Simulation summary

formula; space group; case; expt.; method; remark; result
ordered Sc0.8Al0.2N; R-3m; ε_biax = +2.4% in the (0001) plane; -; DFT-r2SCAN; -; computed minimum direct band gap 1.734 eV
Ca3NCl3; Pm-3m; at 2 GPa; -; PET-MAD-S 1.6+D3(BJ) (machine-learned potential); -; average volume per atom 21.1 Å³/atom
MnRhGe; P-62m; -; -; DFT-PBEsol; -; "electronic DOS in a window of about ±0.2 eV centered on the Fermi energy 0.513 states/eV per atom; spin polarisation in the vicinity of the Fermi level -44.33 %; maximum site-projected spin moment 3.554 μ_B"
ScNbO4; P-4m2; P = 4 GPa; -; GLLB-SC; -; directional harmonic mean hole mass ⟨1/m_h*⟩⁻¹ 1.590 mₑ
Sr2N; R-3m; ε_[0001] = +0.5%, uniaxial; -; DFT-PBE; -; average volume per atom 30.6 Å³/atom
Li2TaSbO6; R3; -; -; AM05; -; directional harmonic mean hole mass ⟨1/m_h*⟩⁻¹ 1.910 mₑ
ordered Sn0.5Ge0.5N; Ima2; ε_biax = -3% in the (010) plane; -; DFT-r2SCAN; -; computed E_gap 0.83 eV
SnZnSi2O6; C2/c; +2.25% biaxial strain in the (100) plane; -; DFT-PBEsol; -; "strain-induced change in total energy 4.072 meV/atom; mean in-plane stress σ_∥ (positive = tensile) 2.297 GPa"
Ba2Si; Pnma; -; -; DFT-PBE; -; average volume per atom 39.1 Å³/atom
CaRh2O4; Fd-3m; ε_[111] = +4.5%, uniaxial; -; HSE06@PBE; -; computed E_gap 2.77 eV
cubic CsPbBr3; Pm-3m; -; -; rSCAN; -; electron band mass 0.24 mₑ
Ti3Ag; Pm-3n; -; Ti3Ag (P4/mmm): volume 17.31 Å³/atom (diffraction); DFT-PBEsol; -; average volume per atom 16.2 Å³/atom
Fe6Co; C2/m; ε_[001] = -1.5%, uniaxial; -; DFT-PBE; -; "distance from cobalt to the furthest atom in its first coordination sphere 2.460 Å; mean transverse strain ε_trans 0.362 %"
MoReSe4; Cm; -; -; r2SCAN+rVV10; doubtful: it includes the strain energy of another functional's geometry; formation energy -0.45 eV atom⁻¹
ZrAl5C6; C2/m; -; -; revPBE; -; electronic DOS in a window of about ±0.4 eV centered on the Fermi energy 0.522 states/eV per atom
zincblende InSb; F-43m; ε_biax = +3% in the (001) plane; -; PET-OMat-S (machine-learned potential); -; "strain-induced change in total energy 8.250 meV/atom; mean in-plane stress σ_∥ (positive = tensile) 1.325 GPa"
2H-CuInO2; P63/mmc; -; -; DFT-r2SCAN; -; "Voigt–Reuss–Hill shear modulus 39.60 GPa; isotropic Young's modulus in the Voigt–Reuss–Hill (VRH) scheme 108.6 GPa; elastic stiffness constant C11 190.2 GPa; elastic stiffness constant C12 81.08 GPa; elastic stiffness constant C13 109.7 GPa"
ScGaO3; R3c; ε_biax = +2% in the (0001) plane; -; DFT-r2SCAN; -; computed E_gap 3.85 eV
LuGaAl2O6; R3; -; -; MS2; -; computed minimum direct band gap 3.989 eV
GeBiInTe4; I-4m2; -; -; PET-OMAD-S (machine-learned potential); -; average volume per atom 30.7 Å³/atom
TiF2; Fm-3m; -; -; DFT-PBE; -; net magnetic moment μ 0.67 Bohr magnetons per atom
rock-salt NaCl; Fm-3m; -; band gap 8.8 eV (single crystal, approximate, from Wannier-Mott exciton series limit); GW (G0W0 from PBE); -; computed E_gap 7.99 eV
Si5C3; Pm; ε_[100] = -1%, uniaxial; -; rev-vdW-DF2; -; average volume per atom 12.8 Å³/atom
Al2CS; R3m; ε_[1-100] = -1%, uniaxial; -; DFT-PBE; -; computed E_gap 0.83 eV
ZrVIrSi2; I-4m2; using the ZrVCoSi2 cell parameters; -; DFT-PBEsol; -; "electronic DOS in a window of about ±0.2 eV centered on the Fermi energy 1.060 states/eV per atom; spin polarisation in the vicinity of the Fermi level 30.41 %; maximum site-projected spin moment 0.796 μ_B"
ordered BaZr0.5Ti0.5Se3; P-3m1; P = 4.5 GPa; -; SevenNet-0 (machine-learned potential); -; average volume per atom 25.2 Å³/atom
alpha-cristobalite SiO2; -; -; SiO2 (P42/mnm): optical gap 8.75 eV (single crystal, 290 K, optical absorption threshold); revPBE+D3; -; computed minimum direct band gap 5.820 eV
CdGa9; Amm2; P = 2.5 GPa; -; PET-OMat-S (machine-learned potential); doubtful: it relaxed to a cell whose proportions differ from the given one's by over 8%; average volume per atom 18.7 Å³/atom
cubic perovskite PbSnO3; -; -; -; SevenNet-l3i5 (machine-learned potential); -; minimum optical phonon frequency ω_min at the Γ point (imaginary modes negative) -109.6 cm^-1
TiSiTe2; Pmm2; -; -; PET-MAD-S 1.6 (machine-learned potential); doubtful: it includes the strain energy of another functional's geometry; formation energy -0.27 eV atom⁻¹
CuCd; Pm-3m; ε_biax = +1% in the (001) plane; -; DFT-PBEsol; doubtful; strain-induced change in total energy 1.190 meV/atom
CoNi2Cu; R3m; -; -; EAM (force field); -; average volume per atom 11.2 Å³/atom